Computed values

AgVO3 (silver vanadium oxide) (Fd-3m) was studied in PET-MAD-S 1.6+D3(BJ) (machine-learned potential), where its longitudinal speed of sound in a polycrystal equals 5.885 km/s, its transverse speed of sound in a polycrystal equals 2.487 km/s and its elastic Debye temperature equals 367.4 K.

Fe (Fm-3m) was studied in PET-OMat-S (machine-learned potential), where its longitudinal speed of sound in a polycrystal equals 5.182 km/s, its transverse speed of sound in a polycrystal equals 3.334 km/s and its elastic Debye temperature equals 500.4 K. Measurements on Fe (Im-3m) find a longitudinal speed of sound of 5.85 km/s (polycrystal, 293 K), a transverse speed of sound of 3230 m/s (from measured elastic properties) and a Debye temperature of 453 K (calorimetric, heat capacity Debye fit).

La2CuTiO6 (Fm-3m) was studied in MACE-MPA-0 (machine-learned potential), where its longitudinal speed of sound in a polycrystal equals 6.175 km/s, its transverse speed of sound in a polycrystal equals 2.774 km/s and its elastic Debye temperature equals 403.9 K.

inverse perovskite Sc3InC was studied in DFT-PBEsol, where its longitudinal speed of sound in a polycrystal equals 6.866 km/s, its transverse speed of sound in a polycrystal equals 4.317 km/s and its elastic Debye temperature equals 537.7 K.

In3PAs2 (C222) was studied in GFN1-xTB (tight binding), where its longitudinal speed of sound in a polycrystal equals 3.889 km/s, its transverse speed of sound in a polycrystal equals 1.779 km/s and its elastic Debye temperature equals 197.7 K.

Within PET-OMat-S (machine-learned potential), B2 NiTi (Pm-3m) is found to have a longitudinal speed of sound in a polycrystal of 5.504 km/s, a transverse speed of sound in a polycrystal of 2.236 km/s and an elastic Debye temperature of 316.0 K. As measured, NiTi (P21/m) has a Debye temperature of 356.5 K (polycrystal, calorimetric, relaxation calorimetry).

Li2AgTl (Fm-3m) (on the lattice of Li2AgSn) was studied in PET-OMat-S (machine-learned potential), where its longitudinal speed of sound in a polycrystal equals 2.834 km/s, its transverse speed of sound in a polycrystal equals 1.416 km/s and its elastic Debye temperature equals 182.7 K.

Ni (Fm-3m) was studied in PET-OMat-S (machine-learned potential), where its longitudinal speed of sound in a polycrystal equals 6.044 km/s, its transverse speed of sound in a polycrystal equals 3.207 km/s and its elastic Debye temperature equals 483.2 K. In the lab, Ni (Fm-3m) shows a longitudinal speed of sound of 6.04 km/s (polycrystal, 295 K), a transverse speed of sound of 2990 m/s and a Debye temperature of 375 K (coarse-grained).

LiIn3 (Pm-3m) (on the lattice of YIn3) was studied in DFT-PBEsol, where its longitudinal speed of sound in a polycrystal equals 2.663 km/s, its transverse speed of sound in a polycrystal equals 1.271 km/s and its elastic Debye temperature equals 148.0 K.

Within MACE-MPA-0 (machine-learned potential), cubic perovskite BaZrO3 is found to have a longitudinal speed of sound in a polycrystal of 6.654 km/s, a transverse speed of sound in a polycrystal of 3.789 km/s and an elastic Debye temperature of 503.7 K. When BaZrO3 (Pm-3m) is measured, the Debye temperature is 544 K (from elastic constants, ultrasonic pulse echo).

Within PET-MAD-S 1.6 (machine-learned potential), fcc Ir (Fm-3m) is found to have a longitudinal speed of sound in a polycrystal of 4.807 km/s, a transverse speed of sound in a polycrystal of 2.854 km/s and an elastic Debye temperature of 387.7 K. Experimentally, it has a longitudinal speed of sound of 5.38 km/s (298 K), a transverse speed of sound of 3050 m/s, or 3.05 km/s (fcc) and a Debye temperature of 420 K (low-temperature value).

Within MACE-MPA-0 (machine-learned potential), Mg2Pb (Fm-3m) is found to have a longitudinal speed of sound in a polycrystal of 3.159 km/s, a transverse speed of sound in a polycrystal of 1.652 km/s and an elastic Debye temperature of 182.2 K. Experimentally, it has a Debye temperature of 274 K.

CsSnI3 (cesium tin iodide) (Pm-3m) (at the lattice parameters of CsSnBr3) was studied in DFT-PBEsol, where its longitudinal speed of sound in a polycrystal equals 3.232 km/s, its transverse speed of sound in a polycrystal equals 1.530 km/s and its elastic Debye temperature equals 151.7 K.

Within SevenNet-0 (machine-learned potential), CdTaO3 (cadmium tantalum oxide) (Pm-3m) is found to have a longitudinal speed of sound in a polycrystal of 5.195 km/s, a transverse speed of sound in a polycrystal of 2.313 km/s and an elastic Debye temperature of 330.7 K.

Within EAM (force field), the Ta-W-Co compound TaWCo4 (F-43m) is found to have a longitudinal speed of sound in a polycrystal of 4.916 km/s, a transverse speed of sound in a polycrystal of 2.446 km/s and an elastic Debye temperature of 348.1 K.

K2NaYF6 double perovskite was studied in PET-MAD-S 1.6+D3(BJ) (machine-learned potential), where its longitudinal speed of sound in a polycrystal equals 4.571 km/s, its transverse speed of sound in a polycrystal equals 2.277 km/s and its elastic Debye temperature equals 299.9 K.